At the DFT-r2SCAN level, ZrFe4Au in F-43m (-1% biaxial strain in the (001) plane) shows a crystallographic density D_x of 10.12 g/cm^3, an average nearest-neighbour interatomic distance of 2.573 Å, a shortest center-to-vertex distance in the Au coordination polyhedron of 2.869 Å, a longest Au–neighbour distance in the first coordination sphere of 3.010 Å and a strain perpendicular to the (001) plane of 0.961 %.
According to DFT-r2SCAN, Ru2AlSi2 in P-3m1 has a crystallographic density D_x of 6.629 g/cm^3, an average nearest-neighbour interatomic distance of 2.396 Å, a length of lattice vector a of 4.099 Å, a lattice parameter c of 4.911 Å and a mean Ru-site bond distance (CN = 11) of 2.607 Å.
According to DFT-r2SCAN, MgAuAl4 in C2/m has a crystallographic density D_x of 5.416 g/cm^3, an average nearest-neighbour interatomic distance of 2.829 Å, a length of lattice vector a of 5.030 Å, a b lattice parameter of 8.656 Å, a lattice parameter c of 4.943 Å and a ∠(a, c) of the conventional cell of 110.3 °.
According to DFT-PBEsol, L21 GdPd2In (+1% biaxial strain in the (001) plane) has a crystallographic density D_x of 10.50 g/cm^3, an average nearest-neighbour interatomic distance of 2.921 Å, a shortest center-to-vertex distance in the In coordination polyhedron of 2.921 Å, a longest In–neighbour distance in the first coordination sphere of 2.921 Å and a strain perpendicular to the (001) plane of -1.326 %.
According to DFT-r2SCAN, La2AlInO6 in P21/c has a crystallographic density D_x of 6.848 g/cm^3, an average nearest-neighbour interatomic distance of 2.043 Å, a length of lattice vector a of 5.591 Å, a b lattice parameter of 5.634 Å, a lattice parameter c of 9.676 Å and a ∠(a, c) of the conventional cell of 124.9 °.
According to r²SCAN+rVV10, Sb4Te4SeS in P2/m has a crystallographic density D_x of 6.048 g/cm^3, an average nearest-neighbour interatomic distance of 2.957 Å, a length of lattice vector a of 7.240 Å, a b lattice parameter of 4.176 Å, a lattice parameter c of 10.35 Å and a ∠(a, c) of the conventional cell of 103.5 °.
At the DFT-HSE06 level, Ca3VO4 in Cmmm (remark: not the ground state) shows a crystallographic density D_x of 3.841 g/cm^3, an average nearest-neighbour interatomic distance of 2.303 Å, a length of lattice vector a of 6.563 Å, a b lattice parameter of 9.322 Å, a lattice parameter c of 3.324 Å and an average distance between Ca and its 6 nearest neighbours of 2.354 Å.
At the DFT-r2SCAN level, VMnCd in I4mm shows a crystallographic density D_x of 8.307 g/cm^3, an average nearest-neighbour interatomic distance of 2.507 Å, a length of lattice vector a of 3.003 Å, a lattice parameter c of 9.681 Å and a mean Cd-site bond distance (CN = 14) of 2.912 Å.
According to r²SCAN+D3(BJ), AsTe2 in C2/m has a crystallographic density D_x of 6.242 g/cm^3, an average nearest-neighbour interatomic distance of 2.740 Å, a length of lattice vector a of 15.07 Å, a b lattice parameter of 4.017 Å, a lattice parameter c of 5.895 Å and a ∠(a, c) of the conventional cell of 100.1 °.
At the DFT-r2SCAN level, BeZn3SeTe3 in R3m shows a crystallographic density D_x of 5.368 g/cm^3, an average nearest-neighbour interatomic distance of 2.521 Å, a length of lattice vector a of 4.178 Å, a lattice parameter c of 40.95 Å and a mean Be-site bond distance (CN = 4) of 2.472 Å.
According to DFT-r2SCAN, AgCu2Sn2 in P-6m2 has a crystallographic density D_x of 8.076 g/cm^3, an average nearest-neighbour interatomic distance of 2.614 Å, a length of lattice vector a of 4.520 Å, a lattice parameter c of 5.489 Å and a mean Ag-site bond distance (CN = 11) of 2.844 Å.
At the r²SCAN+D3(BJ) level, As4O2SeS3 in P1 shows a crystallographic density D_x of 3.976 g/cm^3, an average nearest-neighbour interatomic distance of 2.101 Å, a length of lattice vector a of 4.389 Å, a b lattice parameter of 5.530 Å, a lattice parameter c of 8.876 Å and an average distance between S and its 2 nearest neighbours of 2.298 Å.
At the DFT-PBEsol level, rock-salt BaTe in Fm-3m (+1.5% biaxial strain in the (110) plane) shows a crystallographic density D_x of 5.148 g/cm^3, an average nearest-neighbour interatomic distance of 3.481 Å, a shortest center-to-vertex distance in the Ba coordination polyhedron of 3.481 Å, a longest Ba–neighbour distance in the first coordination sphere of 3.527 Å and a strain perpendicular to the (110) plane of -1.120 %. Experiment gives unstrained BaTe (Fm-3m) a density of 5.13 g/cm³ (298 K).
According to DFT-r2SCAN, LaSc2NSe2 in P-3m1 has a crystallographic density D_x of 5.817 g/cm^3, an average nearest-neighbour interatomic distance of 2.596 Å, a length of lattice vector a of 3.591 Å, a lattice parameter c of 10.24 Å and a mean Se-site bond distance (CN = 3) of 2.690 Å.
At the DFT-r2SCAN level, CaRh3SiGe in P-6m2 shows a crystallographic density D_x of 7.509 g/cm^3, an average nearest-neighbour interatomic distance of 2.560 Å, a length of lattice vector a of 5.617 Å, a lattice parameter c of 3.638 Å and a mean Si-site bond distance (CN = 6) of 2.415 Å.
At the DFT-PBEsol level, LiFeCl6 in P-1 shows a crystallographic density D_x of 2.860 g/cm^3, an average nearest-neighbour interatomic distance of 2.251 Å, a length of lattice vector a of 5.890 Å, a b lattice parameter of 5.907 Å, a lattice parameter c of 6.294 Å and a mean Fe-site bond distance (CN = 6) of 2.213 Å.
According to DFT-r2SCAN, SnGe3C8 in P3m1 has a crystallographic density D_x of 5.629 g/cm^3, an average nearest-neighbour interatomic distance of 1.791 Å, a length of lattice vector a of 3.114 Å, a lattice parameter c of 15.20 Å and a mean C-site bond distance (CN = 4) of 1.877 Å.
At the DFT-r2SCAN level, CdZnSSe in P63mc shows a crystallographic density D_x of 4.987 g/cm^3, an average nearest-neighbour interatomic distance of 2.416 Å, a length of lattice vector a of 4.074 Å, a lattice parameter c of 13.38 Å and a mean Cd-site bond distance (CN = 4) of 2.555 Å.
At the DFT-PBEsol level, Tl3TaSe4 in I-43m shows a crystallographic density D_x of 7.747 g/cm^3, an average nearest-neighbour interatomic distance of 2.694 Å, a length of lattice vector a of 7.807 Å and an average distance from the Se site to the atoms in its nearest-neighbour shell of 2.397 Å.
According to DFT-r2SCAN, In2Sc2Zr in I4/mmm has a crystallographic density D_x of 5.814 g/cm^3, an average nearest-neighbour interatomic distance of 3.194 Å, a length of lattice vector a of 3.199 Å, a lattice parameter c of 22.93 Å and a mean In-site bond distance (CN = 12) of 3.221 Å.
According to DFT-r2SCAN, TiHf2NbC2 in Pm has a crystallographic density D_x of 9.614 g/cm^3, an average nearest-neighbour interatomic distance of 2.166 Å, a length of lattice vector a of 5.233 Å, a b lattice parameter of 3.235 Å, a lattice parameter c of 5.464 Å and a ∠(a, c) of the conventional cell of 103.0 °.
At the DFT-r2SCAN level, TiLi in P4/nmm shows a crystallographic density D_x of 2.416 g/cm^3, an average nearest-neighbour interatomic distance of 2.777 Å, a length of lattice vector a of 2.811 Å, a lattice parameter c of 9.538 Å and a mean Li-site bond distance (CN = 12) of 3.093 Å.
At the DFT-PBEsol level, ZrPtSi in Pnma shows a crystallographic density D_x of 10.83 g/cm^3, an average nearest-neighbour interatomic distance of 2.564 Å, a length of lattice vector a of 6.578 Å, a b lattice parameter of 3.889 Å, a lattice parameter c of 7.536 Å and a mean Zr-site bond distance (CN = 15) of 3.041 Å. Measurements on it find a = 6.597, b = 3.902, c = 7.539 Å (quoted from experiment, on the paper's own axes).
According to DFT-r2SCAN, RhPdAg4 in Pmmm has a crystallographic density D_x of 10.93 g/cm^3, an average nearest-neighbour interatomic distance of 2.789 Å, a length of lattice vector a of 2.789 Å, a b lattice parameter of 4.093 Å, a lattice parameter c of 8.530 Å and a mean Rh-site bond distance (CN = 12) of 2.838 Å.
At the DFT-PBEsol level, RbTl3In4Se4 in Cm shows a crystallographic density D_x of 6.697 g/cm^3, an average nearest-neighbour interatomic distance of 2.888 Å, a length of lattice vector a of 7.890 Å, a b lattice parameter of 10.61 Å, a lattice parameter c of 8.941 Å and a ∠(a, c) of the conventional cell of 102.4 °.
At the DFT-PBEsol level, Ca4Zn in I4/mmm shows a crystallographic density D_x of 2.238 g/cm^3, an average nearest-neighbour interatomic distance of 3.373 Å, a length of lattice vector a of 3.717 Å, a lattice parameter c of 24.24 Å and an average distance from the Ca site to the atoms in its nearest-neighbour shell of 3.706 Å.
At the r²SCAN+rVV10 level, Zr2SnPtS8 in P3m1 shows a crystallographic density D_x of 4.783 g/cm^3, an average nearest-neighbour interatomic distance of 2.522 Å, a length of lattice vector a of 3.635 Å, a lattice parameter c of 22.84 Å and a mean Zr-site bond distance (CN = 6) of 2.557 Å.
At the DFT-r2SCAN level, Sc4TiO4 in I4/m shows a crystallographic density D_x of 4.522 g/cm^3, an average nearest-neighbour interatomic distance of 2.182 Å, a length of lattice vector a of 6.903 Å, a lattice parameter c of 4.496 Å and a mean O-site bond distance (CN = 6) of 2.208 Å.
According to DFT-HSE06, FrNa2TaO4 in I-42m has a crystallographic density D_x of 5.673 g/cm^3, an average nearest-neighbour interatomic distance of 2.142 Å, a length of lattice vector a of 6.062 Å, a lattice parameter c of 8.187 Å and a mean Na-site bond distance (CN = 4) of 2.433 Å.
According to DFT-r2SCAN, Zr2CSb in P63/mmc has a crystallographic density D_x of 7.277 g/cm^3, an average nearest-neighbour interatomic distance of 2.510 Å, a length of lattice vector a of 3.461 Å, a lattice parameter c of 13.91 Å and a mean Zr-site bond distance (CN = 3) of 2.341 Å.
At the DFT-r2SCAN level, MgSc2SiO6 in R3 shows a crystallographic density D_x of 3.972 g/cm^3, an average nearest-neighbour interatomic distance of 1.875 Å, a length of lattice vector a of 5.091 Å, a lattice parameter c of 13.31 Å and a mean Si-site bond distance (CN = 6) of 1.808 Å.
At the DFT-r2SCAN level, La3Tl2Zn in P-3m1 shows a crystallographic density D_x of 8.179 g/cm^3, an average nearest-neighbour interatomic distance of 3.340 Å, a length of lattice vector a of 5.538 Å, a lattice parameter c of 6.809 Å, an average distance between Tl and its 8 nearest neighbours of 3.401 Å and an average distance between Zn and its 8 nearest neighbours of 3.386 Å.